Crystal & Space group & Case & Method & Remark & Result & measured \\
\hline
Ga5Dy7Ba18O36 & P321 & - & HSE & 4f levels left out & theoretical least direct gap 4.65 eV & - \\
mercurous sulfate & P2/c & - & r²SCAN+rVV10 & - & density 7.20 g/cm³; energy above competing phases -59 meV/atom; cohesive energy 3.36 eV/atom & - \\
VLiF3 & R3c & - & r²SCAN+U & - & density 3.51 g/cm³; energy above competing phases 23 meV/atom & - \\
MnLi2F5 & C2/c & - & r²SCAN+U & - & theoretical band gap 2.4 eV & - \\
L21 SnCoRh2 & - & - & r²SCAN & - & largest atomic moment 2.14 μB; magnetisation 0.57 T; size of the spin polarisation at Fermi level 31 %; lead of parallel spins over the best other order 83 meV per magnetic atom & SnCoRh2 (I4/mmm): saturation moment per atom 0.61 μB \\
PdCu2TlO4 & I4/mmm & - & r²SCAN+rVV10 & - & formation energy -0.7 eV/atom & - \\
GeBr2 & Pmn21 & - & HSE & - & theoretical least direct gap 2.65 eV & - \\
MgPb6Ge7O21 & R-3 & - & r²SCAN+rVV10 & - & bulk modulus 51 GPa & - \\
KI3 & Amm2 & - & r²SCAN & - & volume 51 Å³/atom & - \\
Fe2LiP2 & I4/mmm & - & r²SCAN & - & volume 13 Å³/atom & - \\
Mn2Cu2SrS4 & P2/m & - & r²SCAN & - & magnetic moment 0.0 μB/atom & - \\
chromium dioxide & I4/m & - & GGA-PBE & - & volume 12 Å³/atom & CrO2 (P42/mnm): volume 9.50 Å³/atom (diffraction) \\
GaCuPd2 & I4/mmm & - & r²SCAN & - & formation energy -0.5 eV/atom & - \\
orthorhombic perovskite lutetium cobaltite & - & pH: 7 & a Pourbaix diagram (r²SCAN+U, with tabulated energies of ions and oxides) & - & driving force to decompose in water at pH 7 and 1.23 V 0.10 eV per atom; share of its atoms other than O and H that dissolve or leave as gas at pH 7 and 1.23 V 50 %; volume of the solids with oxygen that it turns into at pH 7 and 1.23 V, over its own 0.6 & - \\
CuLi2P & P6_3/mmc & - & GGA-PBE & - & density 3.32 g/cm³; energy above competing phases -61 meV/atom; cohesive energy 3.14 eV/atom; states at Fermi level 0.10 per eV per atom & - \\
Fe6Mn4C & Cmmm & - & r²SCAN & - & bulk modulus 154 GPa & - \\
palladium tetrafluoride & I4_1md & - & r²SCAN+rVV10 & - & density 4.96 g/cm³; cohesive energy 2.99 eV/atom & - \\
GaCsH4 & F-43m & - & r²SCAN & - & density 2.79 g/cm³; energy above competing phases 14 meV/atom; cohesive energy 2.41 eV/atom & - \\
PtMnSr2O6 & Fm-3m & - & r²SCAN & - & density 7.35 g/cm³; energy above competing phases 102 meV/atom; cohesive energy 5.03 eV/atom; states at Fermi level 0.29 per eV per atom & - \\
Ca2Pb6Sn11O30 & R-3 & - & r²SCAN+rVV10 & - & magnetic moment 0.0 μB/atom & - \\
ordered Ta0.5Nb0.5S2 & P-6m2 & - & r²SCAN+rVV10 & - & density 5.70 g/cm³; states at Fermi level 0.50 per eV per atom & - \\
Zn2Co2Ca & I4/mmm & - & r²SCAN & - & magnetic moment 0.0 μB/atom & - \\
Si2B2O7 & P6mm & - & r²SCAN & - & volume 22 Å³/atom & - \\
NaB5C & P4mm & - & GGA-PBE & - & theoretical band gap 1.3 eV & - \\
LaB4N5 & P2_1 & - & HSE & - & theoretical least direct gap 3.54 eV & - \\
NaHg3O3I & R-3 & - & r²SCAN+rVV10 & - & magnetic moment 0.0 μB/atom & - \\
zircon-type yttrium orthovanadate & - & - & PBEsol, on the structure from r²SCAN+U, of the electrons alone & - & refractive index in PBEsol 2.068; birefringence in PBEsol 0.209 & refractive index 2.1 (tetragonal, single crystal, average index), size of the birefringence 0.2268 (single crystal, at 589 nm, positive uniaxial) \\
Cr2SbAsO6 & R3 & - & HSE & - & theoretical least direct gap 4.27 eV & - \\
Cs2AuSb & Cmcm & - & r²SCAN & - & density 5.70 g/cm³; energy above competing phases -41 meV/atom; cohesive energy 2.47 eV/atom & - \\
MgBa2Li2CsF9 & P6_3/mmc & - & r²SCAN & - & formation energy -3.7 eV/atom & - \\
α-iron(III) fluoride & - & - & r²SCAN+U fit to orders, Monte Carlo & - & Néel temperature by the fit to orders 376 K & Néel temperature 363 K (crystalline, canted antiferromagnet) \\
YAuO6Se & C2/m & - & r²SCAN+rVV10 & - & magnetic moment 0.0 μB/atom & - \\